First-principles data

Task: estimate the DFT (PBE) result for AuSbSe2 (P3m1) (remark: doubtful).
Answer: density of states N(E) averaged over approximately E_F ± 0.2 eV 0.021 states/eV per atom

Task: estimate the DFT (PBE) result for V2H (divanadium hydride) (C222) (remark: without LO-TO splitting).
Answer: highest phonon wavenumber at q = 0 (without LO–TO splitting) 1509 cm^-1

Q: What does DFT (PBEsol) give for MnS2 (manganese disulfide) (Fd-3m)?
A: The magnetic moment is 0.9 μB/atom.

Q: What does PET-OMat-S (machine-learned potential) give for GeSi2N4 (P21/m) ((001) biaxial strain, ε = -2%)?
A: The energy difference ΔE with respect to the unstrained lattice is 11.69 meV atom⁻¹ and the average in-plane stress (tensile positive) is -8.518 GPa.

Task: estimate the DFT (PBE) result for Sn2SbNbO6 (Amm2).
Answer: reciprocal of the direction-averaged inverse hole effective mass 0.577 m₀

Q: What does DFT (PBE) give for 10H-zinc sulfide ((10-10) biaxial strain, ε = -1.5%)?
A: The atomic volume is 20 A^3/atom.
In the lab, unstrained ZnS (10-layer polytype, P63mc) shows a volume of 19.76 Å³/atom (diffraction).

Q: What does LAK give for ordered In0.8Ga0.2P (Imm2) (-1.2% [001] uniaxial strain)?
A: The electron band mass is 0.12 m₀.

Task: estimate the HSE06@PBE result for CdAu4K2S4 (Ibam) ((010) biaxial strain, ε = +1.5%).
Answer: theoretical band gap E_g 2.8 eV
When unstrained CdAu4K2S4 (orthorhombic) is measured, the band gap is 2.79 eV.

Q: What does revTPSS give for SnTiSrBaO6 (P4mm)?
A: The theoretical minimum vertical band gap is 2.337 eV.

Q: What does DFT (LDA) give for AlGa2NAs2 (P3m1)?
A: The lowest optical phonon frequency at Γ (imaginary shown as negative) is 53.08 cm^-1.

Q: What does hybrid DFT (HSE06) give for In2PAs (P-4m2)?
A: The theoretical band gap E_g is 0.4 eV.

Task: estimate the PET-OMAD-S (machine-learned potential) result for rock-salt zirconium nitride (Fm-3m) ((001) biaxial strain, ε = +1.6%).
Answer: atomic volume 12 A^3/atom
When unstrained ZrN (Fm-3m) is measured, the volume is 11.99 Å³/atom (diffraction).

Q: What does DFT (r2SCAN) give for NbInC2 (P63mc) ((11-20) biaxial strain, ε = +2.4%)?
A: The theoretical band gap E_g is 0.6 eV.

Task: estimate the DFT (r2SCAN) result for PtTiSiGe (Pmn21).
Answer: longest Ge–X distance (X = first-shell neighbor) 2.684 angstrom

Task: estimate the DFT (r2SCAN) result for TaGe2 (tantalum digermanide) (I4/mmm).
Answer: density of states N(E) averaged over approximately E_F ± 0.2 eV 0.261 states/eV per atom and average band velocity magnitude at E_F 8.418 10⁵ m/s

Task: estimate the DFT (PBEsol) result for TlCuTiN2 (P-4m2).
Answer: formation energy from the elements -0.4 eV/atom

Q: What does DFT (PBE) give for luzonite-type In0.75Ga0.25As (P-43m)?
A: The G_VRH is 27.28 GPa, the Young's modulus E in the Hill approximation is 69.50 GPa, the single-crystal elastic constant C11 is 75.85 GPa, the single-crystal elastic constant C12 is 38.84 GPa, the single-crystal elastic constant C44 is 35.40 GPa and the Poisson's ratio (Voigt–Reuss–Hill average) is 0.274.

Task: estimate the DFT (PBEsol) result for Zn3MnO4 (Pm-3m).
Answer: magnetic moment 0.0 μB/atom

Task: estimate the PET-MAD-S 1.6 (machine-learned potential) result for ordered Sn0.5Si2.5Ge2C (Cm).
Answer: bulk modulus B_0 97 GPa

Q: What does WC give for Sn3AlV12 (Pmmm)?
A: The theoretical band gap E_g is 0.0 eV.

Task: estimate the MACE-MPA-0 (machine-learned potential) result for HfGeSi2O8 (Cmm2).
Answer: bulk modulus B_0 241 GPa

Q: What does HSE06@PBE give for a two-dimensional (2D) nanosheet of ordered InSe0.5S0.5?
A: The theoretical band gap E_g is 2.5 eV.

Q: What does DFT (PBEsol) give for WAs (P63mc)?
A: The atomic volume is 17 A^3/atom.

Q: What does PET-OMat-S (machine-learned potential) give for AlGaNP (P3m1) (+2% [0001] uniaxial strain)?
A: The atomic volume is 16 A^3/atom.